Simulation summary

Q: What does PBE give for Sc5In2N7 [I4/mmm] (+1.5% uniaxial strain along [001])?
A: The strain energy is 1.899 meV per atom and the uniaxial tensile stress (negative in compression) is 3.443 GPa.

Task: estimate the PBEsol result for ZnMg₅O₆ [C2/m] (uniaxial strain ∥ [100]: -1.2%).
Answer: theoretical minimum direct band gap 3.870 eV

Q: What does PBE give for AlMg₄Sr [P6̄m2] (remark: doubtful: it includes the strain energy of another functional's geometry)?
A: The formation energy per atom is 0.02 eV atom⁻¹.

Task: estimate the MACE-MPA-0 (machine-learned potential) result for AlInCu₂O₄ [P3̄m1].
Answer: Hill shear modulus 42.74 GPa, E_Hill 115.5 GPa, elastic tensor component C11 172.8 GPa, elastic tensor component C12 81.49 GPa, elastic tensor component C13 87.92 GPa and elastic tensor component C33 378.5 GPa

Q: What does PBE give for Zn₆MgO₇ [Cm] (+1% isotropic strain within the (001) plane)?
A: The V/N is 12.4 A^3/atom.

Q: What does r2SCAN give for NbCs₃O₈ [I4̄2m]?
A: The formation energy per atom is -1.54 eV atom⁻¹.

As measured, La2Si2O7 (monoclinic, P21/c) has a density of 4.85 g/cm³.
Q: What does r2SCAN give for La2Si2O7 [P21/m]?
A: The density ρ is 4.545 g/cm3, the mean nearest-neighbour distance is 1.758 Å, the lattice parameter a is 5.125 Å, the unit-cell parameter b is 8.666 Å, the unit-cell edge length c is 7.614 Å and the angle β between the conventional lattice vectors a and c is 105.5 °.

In the lab, YTaO4 (P2/c) shows a volume of 12.25 Å³/atom (diffraction).
Q: What does PBEsol give for M'-yttrium tantalate (initially P2/c)?
A: The V/N is 12.1 A^3/atom.

Task: estimate the r2SCAN result for cobalt blue (CoAl₂O₄).
Answer: frequency of the lowest Γ-point optical mode (negative values denote imaginary frequencies) 200.7 cm-1

Task: estimate the PBEsol result for FeHgBa₂S₄ [P4/mmm] (+1% isotropic strain within the (110) plane).
Answer: magnetization M 0.40 μ_B/atom

Task: estimate the HSEsol result for TiMgGeO₅ [Amm2] (+4.5% isotropic strain within the (100) plane).
Answer: theoretical minimum direct band gap 3.965 eV

Q: What does PBE give for Al₂IrRh [P4/mmm] (remark: without LO-TO splitting)?
A: The highest Γ-point phonon frequency is 410 cm-1.

Q: What does PBE give for Ge₄TeS₃Se₄ [P3m1]?
A: The theoretical band gap is 0.00 eV.

Q: What does PBEsol give for SnSiO4 [P21] (+1% biaxial strain in the (001) plane) (remark: doubtful)?
A: The hole conductivity effective mass (directional harmonic mean) is 5.491 m_e.

Task: estimate the LDA result for Al₃P₂As [Pmm2] (sheared by +1.2% between the [001] and [100] axes).
Answer: conduction-band effective mass 0.30 m_e

Q: What does HSE06@PBE give for cubic spinel cadmium indate (-2% isotropic strain within the (110) plane)?
A: The theoretical minimum direct band gap is 2.422 eV.

Task: estimate the PET-OMat-S (machine-learned potential) result for BAlAsSb [R3m].
Answer: Hill shear modulus 51.41 GPa, E_Hill 125.9 GPa, elastic tensor component C11 146.8 GPa, elastic tensor component C12 40.03 GPa, elastic tensor component C13 33.05 GPa and elastic tensor component C33 180.5 GPa

Task: estimate the MACE-MPA-0 (machine-learned potential) result for zinc-blende CdTe [F-43m] (-1.6% uniaxial strain along [001]).
Answer: strain energy 0.514 meV per atom and uniaxial tensile stress (negative in compression) -0.270 GPa

Task: estimate the LDA result for BiTlO₃ [Pm3̄m].
Answer: incompressibility 112 GPa

Q: What does PBEsol give for ordered Ga₀.₅Al₀.₅P [Cm] (uniaxial strain ∥ [010]: -1.2%)?
A: The hole conductivity effective mass (directional harmonic mean) is 0.339 m_e, the strain energy is 1.241 meV per atom and the uniaxial tensile stress (negative in compression) is -1.626 GPa.

Experimentally, unstrained MgGeO3 (C2/c) has a volume of 10.88 Å³/atom (293 K, diffraction).
Q: What does rigid-ion Morse (force field) give for perovskite magnesium metagermanate [Pnma] (uniaxial strain ∥ [001]: -1.5%)?
A: The V/N is 9.3 A^3/atom.

Q: What does PBE+D4 give for Na₂Br₃ [R3̄c]?
A: The theoretical band gap is 0.00 eV.

Task: estimate the r2SCAN result for ordered Hf₀.₇₅Zr₀.₂₅N [Imm2].
Answer: density of states within about 0.2 eV of the Fermi energy 0.233 states/eV per atom

Measurements on CsF (Fm-3m) find a highest zone-centre phonon of 127 cm⁻¹ (film, far-infrared transmission).
Q: What does r2SCAN give for rocksalt cesium fluoride (+2% isotropic strain within the (001) plane) (remark: without LO-TO splitting)?
A: The highest Γ-point phonon frequency is 140 cm-1.